crystal, symmetry, case, functional, remark, result, measured
YScAl2O6, I-42m, -, DFT (PBE), -, harmonic mean of the directional hole effective masses 1.108 m_e, -
SiO2, P6222, -2% biaxial strain in the (0001) plane, PBE+D3(BJ), -, calculated minimum vertical band gap 6.912 eV, "unstrained SiO2 (P42/mnm): optical gap 8.75 eV (single crystal, 290 K, optical absorption threshold)"
La2FeAlO6, "P4/mmm, #123", -, r2SCAN meta-GGA, -, density of electronic states g(E) within roughly 0.2 eV on either side of the Fermi level 0.236 states/eV per atom; spin polarisation near the Fermi level -53.80 %; largest local magnetic moment (spin contribution) 2.186 Bohr magnetons, -
VAl, "P-6m2, #187", -, PET-OMat-S (machine-learned potential), without LO-TO splitting, highest optical phonon frequency at Γ 356 1/cm, -
LaLuAl2O6, "I-42m, #121", -, AM05, -, calculated minimum vertical band gap 3.791 eV, -
KIn2CP, "P4mm, #99", -, DFT (PBE), -, volume per atom 26 Å3/atom, -
MnBi2Te4, -, "sheet, +6% biaxial strain in its plane", DFT (PBEsol), -, average distance from each atom to its closest neighbor 3.016 angstrom; thickness d from the bottommost to the topmost atom 10.05 angstrom; minimum first-shell distance around Te 2.955 angstrom; distance from tellurium to the furthest atom in its first coordination sphere 3.061 angstrom, -
In7N2P3As2, "Cm, #8", "-1.5% equibiaxial strain in (010), other strain components zero", MACE-MPA-0+D3(BJ) (machine-learned potential), -, strain energy 5.795 meV atom⁻¹; average of the two in-plane principal stresses (tension taken as positive) -2.758 GPa, -
vacancy-ordered double perovskite Cs2PtCl6, "Fm-3m, #225", +0.75% isotropic strain within the (001) plane, DFT (PBEsol), -, total (electronic + ionic) dielectric constant 6, -
PbSnS3, "R3m, #160", -, DFT (PBE), doubtful: it includes the strain energy of another functional's geometry, E_f -0.4 eV atom⁻¹, -
Gd4ZrIn6Al9, "R-3m, #166", -, PBE+U, -, volume per atom 22 Å3/atom, -
MoO3, -, nanosheet, DFT (PBEsol), -, harmonic mean of the directional hole effective masses 1.181 m_e, -
BiAlO2Te, I4mm, -, DFT (PBE), -, density of electronic states g(E) within roughly 0.2 eV on either side of the Fermi level 0.027 states/eV per atom, -
W3MoS8, "P-6m2, #187", "-4.5% equibiaxial strain in (0001), other strain components zero", r2SCAN meta-GGA, -, calculated minimum vertical band gap 2.082 eV, "Mo0.25W0.75S2 (alloy, P63/mmc): optical gap 1.9 eV (1 layer, reflectance contrast at room temperature)"
SnSiC2, "P3m1, #156", -1.5% isotropic strain within the (0001) plane, DFT (PBEsol), -, strain energy 7.735 meV atom⁻¹; average of the two in-plane principal stresses (tension taken as positive) -6.507 GPa, -
InAl3N4, "P3m1, #156", at 8 GPa, DFT (PBEsol), without LO-TO splitting, highest optical phonon frequency at Γ 845 1/cm, -
NaC, I41/acd, +1.5% biaxial strain in the (001) plane, DFT (PBE), -, strain energy 1.532 meV atom⁻¹; average of the two in-plane principal stresses (tension taken as positive) 0.933 GPa, -
Cs2RbTaO8, "I-42m, #121", +2% isotropic strain within the (001) plane, DFT-LDA, -, strain energy 3.763 meV atom⁻¹; average of the two in-plane principal stresses (tension taken as positive) 1.726 GPa, -
AuCuSn2, Pnnm, +1% uniaxial strain along [010], DFT (PBE), -, volume per atom 22 Å3/atom, -
Bi4SSeTe4, "C2/m, #12", at 4 GPa, PBE+D3(BJ), -, volume per atom 29 Å3/atom, -
rutile NiF2, "P42/mnm, #136", +2% isotropic strain within the (001) plane, DFT-LDA, doubtful, strain energy 3.475 meV atom⁻¹; average of the two in-plane principal stresses (tension taken as positive) 2.743 GPa, -
Y3Ga8, "Immm, #71", -, r2SCAN meta-GGA, -, mass density 6.260 g/cm^3; average distance from each atom to its closest neighbor 2.637 angstrom; a 4.155 angstrom; lattice parameter b 4.212 angstrom; c-axis lattice parameter 25.00 angstrom; avg. 1NN shell distance (Y site) 3.223 angstrom, -
CsAuCuI3, "Ama2, #40", -, DFT (PBE), -, lowest ω_opt(Γ) (< 0 if imaginary) -41.27 1/cm, -
Be2TiScSi2, "P-3m1, #164", at 4 GPa, SCAN, -, density of electronic states g(E) within roughly 0.2 eV on either side of the Fermi level 0.335 states/eV per atom, -